CeCo3B2 [No. 191]; r²SCANh; mean atomic volume 11.1 Å3/atom; vs expt.: volume = 11.23 Å³/atom (diffraction)
vacancy-ordered double perovskite cesium hexaiodotellurate; AM05; mean atomic volume 47.5 Å3/atom
CdI2-type magnesium iodide; r²SCAN-L; mean atomic volume 35.6 Å3/atom; vs expt.: volume = 34.18 Å³/atom (150 K, diffraction)
rhombohedral perovskite caesium germanium bromide; PBE+D3; mean atomic volume 34.9 Å3/atom